DFT results

Calculations on the (112̄0) surface of hafnium gallium tin nitride (Hf₄GaSnN₂) (P6̄m2, No. 187) (thickness t = 4.8 Å) with r2SCAN yield a mean nearest-neighbour distance of 2.297 Å, a film thickness (nucleus to nucleus) of 3.161 Å and a shortest interatomic distance d_min of 2.059 Å.
With vdW-DF-C09, we obtain for intermetallic Ru₃RhAl₈ (C2/m, No. 12) a calculated energy band gap of 0.00 eV.
With HSE06, we obtain for a sulfur atom occupying an arsenic lattice site (next to 2 Cu and 2 Ge) in CuGe₂As₃ (Cm, No. 8) (1 in every 15 substituted) (remark: doubtful: it includes the strain energy of another functional's geometry) a ΔE_sub of 0.03 eV.
Calculations on Mg2ZnCoF8 (P-1) with r2SCAN yield a cell parameter a of 4.656 Å, a lattice constant b of 5.577 Å, a cell length c of 5.577 Å, a density ρ of 4.034 g/cm³, a mean nearest-neighbour distance of 1.983 Å and a mean Co–neighbor distance (6 nearest neighbors) of 2.037 Å.
Calculations on a cadmium atom occupying a gallium lattice site in indium gallium antimonide (In₂GaSb₃) (C2/m, No. 12) (1 in every 4 substituted) with PBEsol yield a near-Fermi-level density of states (DOS, window half-width ≈ 0.4 eV) of 0.390 states/eV per atom.
With PBEsol, we obtain for the (010) surface of Bi3InS6 (P21/m) (4.0 Å film) an IP of 5.57 eV.
With r2SCAN, we obtain for the intermetallic Ta₄Nb₅ (101̄0) surface (P3̄m1, No. 164) (thickness t = 12.0 Å) a near-Fermi-level density of states (DOS, window half-width ≈ 0.2 eV) of 1.264 states/eV per atom.
With r2SCAN, we obtain for the (001) surface of PuTe2 (P4/nmm) (8.7 Å film) a magnetization M of 1.67 Bohr magnetons per atom.
Calculations on rock-salt barium monotelluride with PBEsol yield a volume per atom of 41.8 Å³ per atom. In the lab, it shows a volume of 42.62 Å³/atom (diffraction).
With HSE06, we obtain for gold aluminum sulfide (AuAlS₂) (C2/c, No. 15) a volume per atom of 19.0 Å³ per atom.
With HSE06, we obtain for the intermetallic Hf₂Ni (100) surface (I4/mcm, No. 140) (thickness t = 9.5 Å) a near-Fermi-level density of states (DOS, window half-width ≈ 0.2 eV) of 1.046 states/eV per atom.
With LDA, we obtain for the (112̄0) surface of indium scandium oxide (InScO₃) (R3m, No. 160) (thickness t = 3.4 Å) an IP of 5.85 eV.